When CuAu-ordered GaAlAs$_2$ (+1.6% uniaxial strain along [001]) is calculated with AM05 (remark: doubtful), the electron effective mass is 0.07 electron masses. Measurements on In (I4/mmm) find a volume of 25.49 Å³/atom (diffraction). When In (I4/mmm, #139) is calculated with GGA-PBEsol, the volume is 25.5 Å³ per atom. In experiments on Na (Im-3m), the volume is 37.98 Å³/atom (78 K, diffraction). When Na (Im-3m) is calculated with DFT-LDA, the volume is 33.2 Å³ per atom. When YGaN$_2$ (P-4m2, #115) is calculated with GGA-PBE, the bulk modulus is 126 GPa.